Simulation summary

We ran PET-OMat-S (machine-learned potential) on Y3PTe2 (P-3m1) and found that its lowest optical phonon at the zone centre (negative if imaginary) is 81.10 cm⁻¹.

We ran SevenNet-l3i5 (machine-learned potential) on neutral O(i) in PrBi2O4Br (P4/mmm) (32-atom cell, from the pure elements) and found that its defect formation energy is 1.21 eV.

We ran DFT (PBEsol) on SnGe5S3Te3 (P1) and found that its calculated gap between filled and empty levels is 0.154 eV.

When the LaNiGe2 (110) surface (Pnma) (9.0 Å film) is calculated with DFT (PBEsol), the work function is 3.77 eV.

We ran DFT (PBEsol) on a (001) thin film of YRuSn2 (about 11 Å thick (on the ordered crystal's own axes), with In for the outermost Sn) and found that its work function is 3.96 eV.

When a (100) thin film of HfNbPd (about 8 Å thick (on the ordered crystal's own axes), with Pt for the outermost Pd) is calculated with DFT (PBEsol), the work function is 3.84 eV.

We ran HSE12s on CaMgAg4Au (I-4m2) and found that its calculated band gap is 0.00 eV.

We ran SevenNet-l3i5 (machine-learned potential) on Ta2Ru5Co (P4/mmm) and found that its shear modulus (Hill average) is 44.53 GPa, its Young's modulus (Hill average) is 126.7 GPa, its elastic constant C11 is 321.8 GPa, its elastic constant C12 is 227.2 GPa, its elastic constant C13 is 263.6 GPa and its elastic constant C33 is 329.1 GPa.

We ran PET-OMat-S+D3(BJ) (machine-learned potential) on Sc4AlInN6 (Cmmm) and found that its bulk modulus is 201 GPa.

We ran PBEsol+DMFT on CsMnF4 (P4/n) and found that its largest lasting moment of a d shell in the paramagnet is 3.924 μB and its largest instantaneous moment of a d shell is 3.975 μB.

We ran r2SCAN meta-GGA on Ca(Sc) in hexagonal delafossite ScCuO2 (1 in 8) and found that its substitution energy is 3.03 eV.

We ran mBEEF on neutral Cu(Ge) in BaYCu2Ge2 (P-3m1) (24-atom cell) and found that its density of states within about 0.4 eV of the Fermi level is 0.433 states/eV per atom.

We ran BLYP on Sc4CS3 (I4/mmm) and found that its density of states within about 0.4 eV of the Fermi level is 0.370 states/eV per atom.

We ran DFT-LDA on CoPd (P3m1) and found that its density of states within about 0.4 eV of the Fermi level is 1.141 states/eV per atom, its spin polarisation near the Fermi level is -59.58 % and its largest spin moment on one atom is 1.905 μB. When CoPd (phase not stated) is measured, the ordered moment is 1.97 μB (for Co, neutron diffraction).

When Be(Pd) in MoSi2-type Ti2Pd (I4/mmm) (1 in 9) is calculated with r2SCAN meta-GGA, the density of states within about 0.4 eV of the Fermi level is 0.716 states/eV per atom.

When the LaNiCuAl2 (100) surface (P4/nmm) (8.4 Å film) is calculated with r2SCAN meta-GGA, the density of states within about 0.2 eV of the Fermi level is 0.658 states/eV per atom.

When a neutral Ga-on-Al antisite (next to 4 Al and 8 Cu) in Cu7GaAl4 (P-1) (24-atom cell) is calculated with OFR2, the density of states within about 0.4 eV of the Fermi level is 0.229 states/eV per atom.

We ran HSE06 hybrid DFT on the NaIrS2 (10-10) surface (P-3m1) (6.3 Å film) and found that its calculated smallest direct gap is 1.108 eV.

We ran r2SCAN+rVV10 on the CoCu5Al (11-20) surface (R3m) (5.1 Å film) and found that its net moment is 0.28 μB/atom.

When Li2AgTlCl6 (R3) is calculated with r2SCAN meta-GGA, the lattice constant a is 6.553 Å and the lattice constant c is 18.00 Å.

When neutral V(La) (next to 7 Sn) in La4AlSn3 (Pmm2) (32-atom cell) is calculated with DFT-LDA, the density of states within about 0.4 eV of the Fermi level is 0.835 states/eV per atom.

When neutral V(Al) (14-fold site) in CaFe4Al8 (C2/m) (26-atom cell) is calculated with DFT (PBEsol), the density of states within about 0.4 eV of the Fermi level is 0.653 states/eV per atom, the spin polarisation near the Fermi level is -28.25 %, the net spin moment of the cell is 10.99 μB and the largest spin moment on one atom is 1.562 μB.

We ran HSE06 hybrid DFT on neutral Zn(Sc) in Mg4ScZn5 (P4/mmm) (40-atom cell, from the pure elements) (remark: doubtful: it includes the strain energy of another functional's geometry) and found that its defect formation energy is 0.89 eV.

When neutral V(Zn) (site 1 of 2) in Ru4Zn2GaGe (P4/mmm) (32-atom cell, from the pure elements) is calculated with DFT (PBEsol), the defect formation energy is 2.06 eV.

When HfSTe (P2/m) is calculated with HSE06+D3(BJ) (remark: doubtful: it includes the strain energy of another functional's geometry), the energy of formation is -1.40 eV/atom.

We ran DFT-LDA on a neutral Cu-on-Sc antisite in ScCu4Al (F-43m) (24-atom cell) and found that its density of states within about 0.4 eV of the Fermi level is 0.386 states/eV per atom.

We ran DFT (PBEsol) on Co(Al) in AgCdAlTe3 (Cm) (1 in 6) and found that its substitution energy is 1.96 eV.

We ran DFT (PBEsol) on Ca2BiAsO6 (Cmc21) and found that its volume is 14.6 Å³/atom. When it is measured, the volume is 14.75 Å³/atom (diffraction).

When InGaPAs (Pmm2) is calculated with DFT (PBEsol), the volume is 23.9 Å³/atom.

We ran DFT (PBEsol) on the SrMgAu2Zn2 (11-20) surface (P-3m1) (4.5 Å film) and found that its density of states within about 0.2 eV of the Fermi level is 0.522 states/eV per atom.

When Mo(Zr) (14-fold site) in Zr5Si3 (Fmmm) (1 in 20) is calculated with r2SCAN meta-GGA, the lattice constant a is 9.783 Å, the lattice constant b is 9.787 Å, the lattice constant c is 12.62 Å, the mean distance from the doped site to its 14 nearest neighbours is 3.005 Å and the change in volume per atom is -1.133 %.

We ran r2SCAN+SOC on the SrLaIr2Ge4 (010) surface (Amm2) (11.0 Å film) and found that its density of states within about 0.2 eV of the Fermi level is 0.548 states/eV per atom.